DFT results

formula, symmetry, system, method, remark, result, observed
Hf4Ca4O11, Pm, "lanthanum substituting for hafnium (La_Hf) (6-fold site), 1 in 8", OFR2, doubtful: it includes the strain energy of another functional's geometry, substitution energy E_sub 1.04 eV, -
Ag3PS4 (silver tetrathiophosphate), Pmn21, -, r2SCAN+D3(BJ), -, theoretical largest gap near EF 1.654 eV; theoretical electronic gap between occupied and empty levels 1.654 eV, "band gap 2.43 eV (powder, diffuse reflectance)"
Sc3Y2, I4/mmm, -, GGA-PBEsol, -, "near-Fermi-level density of states (DOS, window half-width ≈ 0.4 eV) 1.735 states/eV per atom", -
Pb7S4Se3, Cm, "antimony substituting for lead (Sb_Pb) (site 7 of 7), 1 in 21", HSE, -, theoretical largest gap near EF 0.832 eV; theoretical electronic gap between occupied and empty levels 0.000 eV, -
Ag3Cu4, I4/mmm, -, MACE-MPA-0 (machine-learned potential), -, mean atomic volume 14.6 Å³ per atom, -
In4AuIrSr2(010), Amm2, 11.2 Å film, r2SCAN+SOC, -, work function 3.57 eV, -
Pt2B, Pnnm, -, GGA-PBEsol, -, minimum optical phonon frequency ω_min at the Γ point (imaginary modes negative) 59.58 1/cm, -
Ba6Bi3O2, I4/mmm, -, r²SCAN, -, "near-Fermi-level density of states (DOS, window half-width ≈ 0.4 eV) 0.669 states/eV per atom", -
In2LaMg6, P4/mmm, "neutral missing lanthanum atom (v_La), 36-atom cell, from the pure elements", SevenNet-l3i5 (machine-learned potential), -, E_form 2.69 eV, -
AgAu3, P-6m2, -, DFT-LDA, -, "near-Fermi-level density of states (DOS, window half-width ≈ 0.2 eV) 0.294 states/eV per atom; average band velocity magnitude at EF 12.68 10⁵ m/s", -
Cu2NiRh(010), C2/m, 5.1 Å film, r²SCAN, doubtful, work function 4.45 eV, -
Nb5WC2N4, P3m1, "B substituting for N (site 4 of 4), 1 in 16", r²SCAN, -, a-axis lattice constant 2.970 angstrom; cell length c 17.23 angstrom; mean distance between the dopant and its 6 nearest neighbours 2.251 angstrom; volume change per atom 0.653 %, -
Fe2Pd6Ag, -, "(001) film, about 8 Å thick (on the ordered crystal's own axes)", r²SCAN, -, magnetic moment 0.99 μB/atom, -
La5AgS8, I-4, "neutral S vacancy (site 1 of 2), 28-atom cell", r²SCAN, -, average nearest-neighbor outward relaxation at the defect site -0.222 angstrom; maximum host-atom displacement 1.730 angstrom, -
pyrite platinum dinitride, -, "hafnium substituting for platinum (Hf_Pt), 1 in 8", r²SCAN, -, a-axis lattice constant 4.874 angstrom; mean distance between the dopant and its 6 nearest neighbours 2.168 angstrom; volume change per atom 2.890 %, -
Co6Ti2ZrP6, Fmmm, -, SevenNet-0 (machine-learned potential), -, mean atomic volume 12.5 Å³ per atom, -
InPd4Sr, F-43m, -, MS1, doubtful: it includes the strain energy of another functional's geometry, enthalpy of formation -0.49 eV/atom, -
HfNbZr2Ti4As4, Amm2, -, OFR2, -, "near-Fermi-level density of states (DOS, window half-width ≈ 0.4 eV) 0.607 states/eV per atom; enthalpy of mixing ΔH_mix from the Cmcm end members HfZrTi2As2 and NbZrTi2As2 -2.628 meV per atom", -
Mo4AsP7, P1, -, GGA-PBEsol, -, enthalpy of formation -0.59 eV/atom, -
NiGaF6, R-3, "(10-10) surface, 7.1 Å film", r²SCAN, doubtful, largest on-site spin moment 2.075 μB, -
Na2TeI6, R-3, -, HSE06+D3, -, conduction-band effective mass 1.74 m_0, -
Mn3N2 (trimanganese dinitride), I4/mmm, "selenium substituting for nitrogen (Se_N), 1 in 16", HSE03, doubtful: the result may have an error that comes from the set-up or the analysis, largest on-site spin moment 3.656 μB, -
TcRb2Cl2I4(110), C2/m, 18.3 Å film, HSE, "doubtful: the run may have ended in a false, metastable or unconverged electronic or spin state", theoretical energy gap 0.00 eV, -
ScPd2In7, I4/mmm, "neutral C interstitial, 30-atom cell", r²SCAN, -, "near-Fermi-level density of states (DOS, window half-width ≈ 0.4 eV) 0.334 states/eV per atom", -